Computed values

DFT (PBEsol) gives SnTe in R3m an atomic volume of 30.9 A^3/atom. Measurements on SnTe (Fm-3m) find a volume of 31.45 Å³/atom (diffraction).

DFT (r2SCAN) gives NbO₂ in I4/mmm a density of states within about 0.4 eV of the Fermi energy of 0.477 states/eV per atom.

non-SCC DFTB (tight binding) gives α-quartz SiO2 in P3121 (-1.5% biaxial strain in the (0001) plane, other dimensions held) a wavenumber of the lowest-lying optical phonon at the Brillouin zone centre (negative if imaginary) of 118.4 cm⁻¹.

HSE06+D3(BJ)-ATM predicts that AlCuO₂ in P6₃/mmc (on the lattice of ScCuO2) has a calculated band gap of 2.43 eV.

DFT (PBEsol) predicts that La3FeAl2O9 in P4/mmm (-2% biaxial strain in the (001) plane) has a density of states within about 0.4 eV of the Fermi energy of 0.161 states/eV per atom, a spin polarisation near the Fermi level of -49.58 % and an avg. in-plane stress (+ = tension) of -9.192 GPa.

DFT (r2SCAN) gives Li₂SnWO₆ in R3 a lattice parameter a of 5.129 Å, a cell length c of 13.71 Å, a ρ of 6.581 g/cc and a nearest-neighbor distance averaged over all atoms of 1.944 Å.

PET-OMat-S+D3(BJ) (machine-learned potential) predicts that cubic SrF₂ in Fm3̄m (-1.5% biaxial strain in the (001) plane) has an atomic volume of 16.1 A^3/atom. Experimentally, unstrained SrF2 (Fm-3m) has a volume of 15.54 Å³/atom (diffraction).

DFT (PBE) predicts that a 2D sheet of ordered GeTe₀.₅Se₀.₅ has a lattice parameter a of 4.107 Å, a lattice parameter b of 4.374 Å, a nearest-neighbor distance averaged over all atoms of 2.625 Å, a thickness between the outermost atoms of 2.825 Å, a shortest Se nearest-neighbour distance of 2.528 Å and a maximum first-shell Se–neighbour separation r_max of 2.686 Å.

DFT (PBE) predicts that MgHg4O5 in R3m has a ρ of 8.828 g/cc, a nearest-neighbor distance averaged over all atoms of 2.158 Å, a lattice parameter a of 3.562 Å, a cell length c of 46.56 Å and a ⟨d⟩ from the Hg site to its 4 NNs of 2.284 Å.

PW91 predicts that a 2D sheet of ordered In₀.₅Ga₀.₅NbS₂Se₂ (on the lattice of ScInNb2S4Se4) (remark: doubtful: the gap is so narrow that the bands may be crossed or inverted) has a calculated lowest direct band-gap energy E_dir of 0.031 eV.

DFT (PBE) gives Cs3NbAl2B3 in P-62m (on the lattice of Cs3NbAl2C3) a density of states within about 0.2 eV of the Fermi energy of 0.937 states/eV per atom.

vdW-DF predicts that ZrPtGe in P4/nmm has a calculated band gap of 0.00 eV.